Calculated properties

| compound | symmetry | theory | remark | energy of formation [eV per atom] | lab value |
|---|---|---|---|---|---|
| MgSb2O6 | P-31m | SevenNet-0 (machine-learned potential) | - | -1.75 | MgSb2O6 (P42/mnm): formation enthalpy = -1733 kJ/mol, or -1.996 eV per atom (at 298 K, from the Gibbs energy and entropy) |
| CuBSSe | I2$_{1}$2$_{1}$2$_{1}$ | PET-OMat-S (machine-learned potential) | - | -0.22 | - |
| Ti$_{5}$Ta | P$\bar{1}$ | OFR2 | - | 0.07 | - |
| YIr | P63/mmc | DFT-PBEsol | - | -0.65 | YIr (phase not stated): formation enthalpy = -132 kJ/mol, or -0.683 eV/atom (298 K, high temperature calorimetry) |
| HfNbZnC | P$\bar{3}$m1 | DFT-PBEsol | - | -0.48 | - |
| C4F12P2 | P-1 | r2SCAN+D4 | doubtful: it includes the strain energy of another functional's geometry | -1.49 | - |
| Cu$_{2}$AuIn$_{2}$ | P3m1 | WC | - | -0.09 | - |
| NaGaSe$_{2}$ | I$\bar{4}$2d | r2SCAN+D3(BJ)-ATM | - | -1.01 | - |
| Pb4S2SeTe | C2/m | DFT-PBEsol | - | -0.49 | - |
| Cu$_{2}$NiCo | P4/mmm | r2SCAN-L | - | 0.15 | - |
| LiAgS | Cmme | DFT-r2SCAN | - | -0.85 | - |
| Pb$_{2}$AlNbO$_{6}$ | Pmm2 | r2SCAN+rVV10 | - | -2.41 | - |
| MoTi$_{3}$N$_{4}$ | Pmmm | DFT-HSE06 | doubtful: it includes the strain energy of another functional's geometry | -1.39 | - |
| CdIn$_{2}$SiAs$_{3}$P | Cm | DFT-PBEsol | - | -0.16 | - |
| LiBaOH | P4/nmm | DFT (LDA) | - | -1.75 | - |
| InGa$_{2}$Sb$_{3}$ | Pmm2 | PET-MAD-S 1.6 (machine-learned potential) | - | -0.22 | - |